ZnAl in Pm-3m was studied in DFT (PBEsol), where its volume equals 15.6 Å³ per atom.

Within DFT (PBE), tetragonal MnCuSb in I$\bar{4}$m2, #119 (+1% isotropic strain within the (001) plane) is found to have a net moment of 0.00 μB per atom.

B1 LuS was studied in DFT (PBEsol), where its volume equals 18.7 Å³ per atom. As measured, it has a volume of 19.21 Å³/atom (diffraction).

hexagonal CdS (pressurized to 4 GPa) was studied in DFT (PBEsol) (remark: without LO-TO splitting), where its top optical phonon equals 322 cm⁻¹. When CdS (F-43m) is measured, the highest zone-centre phonon is 246 cm⁻¹ (film, 4.1 nm, 100 K, in situ resonant Raman).

AlB2-type VB$_{2}$ in P6/mmm, #191 (-3% isotropic strain within the (0001) plane) was studied in DFT-LDA, where its density of states within about 0.2 eV of the Fermi level equals 0.444 states/eV per atom and its mean Fermi velocity equals 4.740 10⁵ m/s.

trigonal MgGeN$_{2}$ in P3m1, #156 (under uniaxial strain of +1.6% in the [0001] direction) was studied in PET-OMat-S (machine-learned potential), where its volume equals 12.5 Å³ per atom.

Within DFT-LDA, tetragonal BeLiAs in P4/nmm, #129 (under uniaxial strain of +2% in the [100] direction) is found to have a hole mass (harmonic mean over directions) of 0.288 m_e, an energy relative to the unstrained cell of 2.571 meV/atom and a uniaxial stress, positive in tension of 3.029 GPa.

Within DFT (PBEsol), tetragonal NiScO$_{3}$ in P4mm, #99 (pressurized to 6 GPa) is found to have a change in volume of -4.074 %.

tetragonal Al$_{2}$Au$_{2}$PdSb in P$\bar{4}$m2, #115 was studied in DFT-LDA, where its energy of formation equals -0.17 eV per atom.

hexagonal TaZrN$_{2}$ in P$\bar{6}$m2, #187 (pressurized to 2 GPa) was studied in DFT (PBEsol), where its density of states within about 0.2 eV of the Fermi level equals 0.357 states/eV per atom and its mean Fermi velocity equals 4.588 10⁵ m/s.

tetragonal GeZrO$_{4}$ in P$\bar{4}$m2, #115 was studied in DFT (PBE), where its lowest optical phonon at the zone centre (negative if imaginary) equals 64.22 cm⁻¹.

Bh CoPt in P-6m2 was studied in EAM (force field), where its bulk modulus equals 242 GPa.

Within DFT (r2SCAN), LuNbO4 in P-4m2 (at 7.5 GPa) is found to have a change in volume of -3.626 %.

CuBiSCl2 in Cmcm (-2% uniaxial strain along [100]) was studied in PET-OMat-S+D3(BJ) (machine-learned potential), where its energy relative to the unstrained cell equals 1.128 meV/atom and its uniaxial stress, positive in tension equals -0.828 GPa.

W2Mo2SSe7 in P3m1 (-1.5% biaxial strain in the (0001) plane) was studied in GFN1-xTB (tight binding), where its mean electron mass equals 0.89 electron masses.

Pd5CaSe in P4/mmm was studied in DFT (PBEsol), where its elastic constant C33 equals 188.9 GPa, its elastic constant C44 equals 45.96 GPa, its Poisson's ratio (Hill average) equals 0.348, its longitudinal speed of sound in a polycrystal equals 4.508 km/s, its transverse speed of sound in a polycrystal equals 2.177 km/s and its elastic Debye temperature equals 285.7 K.

Within DFT (PBEsol), monoclinic Hg$_{3}$K$_{2}$Si$_{2}$S$_{8}$ in C2, #5 is found to have a calculated band gap of 1.57 eV.

Within PET-OMat-S (machine-learned potential), tetragonal Ni$_{5}$PtCoFe in P4/mmm, #123 (under uniaxial strain of -2.4% in the [110] direction) is found to have a volume of 11.4 Å³ per atom.

Within DFT (r2SCAN), 3C-SiC in F-43m is found to have an energy relative to the R3m structure of -0.11 meV/atom.

tetragonal AlRuLa$_{2}$O$_{6}$ in I4/m, #87 (-1% isotropic strain within the (001) plane) was studied in DFT (PBEsol), where its volume equals 11.3 Å³ per atom.

cubic Sn$_{3}$Si$_{5}$ in P$\bar{4}$3m, #215 was studied in DFT (PBE), where its shear modulus (Hill average) equals 41.62 GPa, its Young's modulus (Hill average) equals 102.3 GPa, its elastic constant C11 equals 103.8 GPa, its elastic constant C12 equals 42.38 GPa and its elastic constant C44 equals 51.02 GPa.

Within PET-OMat-S (machine-learned potential), Sb2Al2P3As in Amm2 is found to have a volume of 25.4 Å³ per atom.

hexagonal NiHI in P6$_{3}$/mmc, #194 (under uniaxial strain of -0.75% in the [0001] direction) was studied in PET-OMAD-S (machine-learned potential), where its energy relative to the unstrained cell equals 0.417 meV/atom and its uniaxial stress, positive in tension equals -1.087 GPa.

Within DFT (PBE), Hf2ZrTi2N5 in Imm2 (remark: doubtful: it includes the strain energy of another functional's geometry) is found to have an energy of formation of -1.66 eV per atom.